Simulation summary

According to r2SCAN+rVV10, the Au1 Sb1 Te1 (312̄) surface (#12) has an E_vac − E_F of 4.85 eV.
At the r2SCAN+U level, PbFe₂O₄ (lead iron oxide) (#62) shows a modulus of rigidity (G) of 75 GPa and a Young's modulus (Y) of 196 GPa.
According to r2SCAN, Al3 Ga4 Ge13 In3 Sr4 (#218) has a net magnetization of 0.00 μB/atom.
According to r2SCAN, MnScGaS₄ (manganese scandium gallium sulfide) (#62) has a mass density of 3.41 g/cm3, an energy relative to the most stable decomposition products of 14 meV/atom and a crystal binding energy relative to isolated atoms of 4.53 eV atom⁻¹.
At the r2SCAN level, TlAlP₂ (thallium aluminum phosphide) (#122) shows an average volume per atom of 23.6 Å^3/atom.
At the HSE06 level, trisilicon tetranitride (#176) shows a calculated E_g of 5.54 eV. As measured, Si3N4 (amorphous) has a band gap of 5.0 eV (298 K).
According to r2SCAN, Al2 O13 Si2 Sn1 Ti2 (#149) has a d_h of 0.0 pC/N, a max. piezoelectric shear coefficient d_shear of 2.2 pC/N and a maximum thickness-shear electromechanical coupling coefficient k² of 0.1 %.
According to r2SCAN, Cs₃YBiSb (cesium yttrium bismuth antimonide) (#57) has a compression modulus of 12 GPa.
At the r2SCAN level, Ru₃OsGa₄Al₄ intermetallic (#5) shows a formation energy per atom of -0.57 eV atom⁻¹.
According to r2SCAN with the gap of HSE06, with independent particles, Sr2Pr3Nb3O14 (C2) has an extinction coefficient κ of the film at a wavelength of 193 nm of 1.13 and a film refractive index at 193 nm of 2.18.
At the r2SCAN+rVV10 level, Cu2 Ga2 S3 Se1 (#5) shows a modulus of rigidity (G) of 37 GPa and a Young's modulus (Y) of 97 GPa.
At the r2SCAN level, caesium iodate (#108) shows a calculated E_g (direct) of 3.54 eV. As measured, CsIO3 (R3m) has a band gap of 4.2 eV (powder).
At the r2SCAN level, WAlGe (tungsten aluminum germanide) (#15) shows a compression modulus of 185 GPa.
According to r2SCAN, the Cs2 O6 Te1 W1 (100) surface (#11) has a surface energy σ of 0.05 J/m2.
According to PBEsol, Li16Cu32GaGe3Si12 (Im-3m) (wavelength: 633, thickness: 10) has a CIELAB a* of 9, a b* of -23, a chroma of 25, a flat-surface solar absorptance of 30 %, a visible light transmission (VLT) at 10 nm film thickness of 58 % and an energy width of the hyperbolic regime of 0.00 eV.
According to HSE06, Ag1 Ba3 Bi2 Hg1 K1 (#25) has a calculated E_g (direct) of 0.34 eV.
At the r2SCAN+rVV10 level, titanium oxynitrate (#36) shows a mass density of 2.60 g/cm3, an energy relative to the most stable decomposition products of 66 meV/atom and a crystal binding energy relative to isolated atoms of 4.57 eV atom⁻¹.
At the r2SCAN level, SrMgZn2O4 (Pmn21) shows a maximum electromechanical coupling coefficient k_t² of 8.2 %, a highest longitudinal piezoelectric charge constant of 12.8 pC/N, a maximum longitudinal piezoelectric stress coefficient of 1.08 C/m², a largest thin-film transverse piezoelectric coefficient e31,f of 1.13 C/m², a maximum longitudinal piezoelectric voltage coefficient of 133.4 mV m/N and a maximum energy harvesting figure of merit e31,f²/ε of 15.9 GPa.
According to r2SCAN, In2GaGeS3 (P-3m1) has a calculated E_P at the smallest direct gap of 0.19 eV.
According to r2SCAN+rVV10, Au2Al3 (P-3m1) has a calculated E_g of 0.00 eV.
At the HSE06 level, Cu1 O5 Si2 (#62) shows a formation energy per atom of -2.37 eV atom⁻¹.
At the PBEsol level, Zr2Zn (I4/mmm) shows a compression modulus of 106 GPa.
According to r2SCAN, the (201̄) surface of MnBe₂B₂ (manganese beryllium boride) (#12) has a surface energy σ of 1.68 J/m2.
According to HSE06, Cu₂Be₁₃Te₁₄ (copper beryllium telluride) (#6) (temperature: 300) has a maximum directional lattice thermal conductivity κ_lat at T = 300 K (BTE with HSE06 force constants) of 6.49 W m⁻¹ K⁻¹, an isotropic average of κ_l at 300 K in the absence of isotopic disorder (HSE06 Boltzmann transport calculation) of 5.43 W m⁻¹ K⁻¹, a fractional four-phonon scattering rate Γ_4/Γ_tot of heat-carrying phonons at 300 K from the HSE06 Boltzmann transport equation (BTE) of 17.0 %, a mean free path above which phonons carry half of the heat at 300 K (Boltzmann transport, HSE06) of 20.5 nm, a 300 K lattice thermal conductivity (LTC) along a from the Peierls–Boltzmann equation using HSE06 of 6.49 W m⁻¹ K⁻¹ and a lattice thermal conductivity κ_b at 300 K from HSE06 BTE calculations of 5.93 W m⁻¹ K⁻¹.